Calculated properties

Compound; Space group; System; Method; Remark; Volume [Å³/atom]; measured
Mo3WO12; Cm; +1.2% biaxial strain in the (001) plane; DFT-r2SCAN; -; 14.2; -
alpha-cristobalite SiO2; P41212; +2% uniaxial strain along [001]; DFT-r2SCAN; -; 14.7; unstrained SiO2 (P41212): volume = 14.36 Å³/atom (301 K, diffraction)
Li3H2F; Immm; -; DFT-PBEsol; -; 8.0; -
ZrCu2Zn; Fm-3m; -; HSE12; -; 14.9; volume = 14.75 Å³/atom (diffraction)
Ga4NP3; P3m1; -; r²SCAN+rVV10; -; 17.8; -
Sr4OSe3; Pmmm; -; MACE-MPA-0 (machine-learned potential); -; 28.0; -
Ag2Cu3; C2/m; -; MACE-MPA-0 (machine-learned potential); -; 14.5; -
niobium pentoxide; C2/m; ε_[001] = +2%, uniaxial; DFT-PBEsol; -; 17.9; unstrained Nb2O5 (C2/m): volume = 14.64 Å³/atom (diffraction)
MoRh; P4/mmm; -; DFT-PBEsol; -; 14.3; -
Lu3As2S; P-3m1; -; revTPSS; doubtful: the cell may not be fully relaxed; 19.3; -
bcc sulfur hexafluoride; Im-3m; P = 4 GPa; r²SCAN+D3(BJ); doubtful: two programs disagree under rVV10; 11.6; SF6 (C2/m) at ambient pressure: volume = 12.64 Å³/atom (diffraction)
CaAuAs; P63mc; -; DFT-PBEsol; -; 21.7; -
ZrNi2Sn; Fm-3m; -; optB86b-vdW; -; 15.4; volume = 15.38 Å³/atom (diffraction)
δ-Ni2Al3; -; -; DFT-PBEsol; -; 13.5; -
TaMo6; R-3m; -; optB88-vdW; -; 16.1; -
Ag2TlBSe4; I-4; -; DFT-r2SCAN; -; 24.1; -
BeHgS2; P-4m2; -; DFT (LDA); -; 18.6; -
BaNiPF; P4/nmm; -1.6% (001) biaxial strain; DFT-PBEsol; -; 17.8; -
GaB3As3Sb; P3m1; -; optB88-vdW; -; 17.6; -
Hg6SeS5; P1; -; rVV10; -; 25.5; -
ZnAlAsSe; R3m; -; DFT-HSE06; -; 23.0; -
SiGe; P-3m1; -; PET-OMAD-S (machine-learned potential); -; 21.2; -
β-zirconium monosilicide; Cmcm; -; PET-OMat-S (machine-learned potential); -; 17.7; volume = 17.49 Å³/atom (diffraction)
KS8; I4/mmm; -; DFT-PBEsol; -; 28.4; -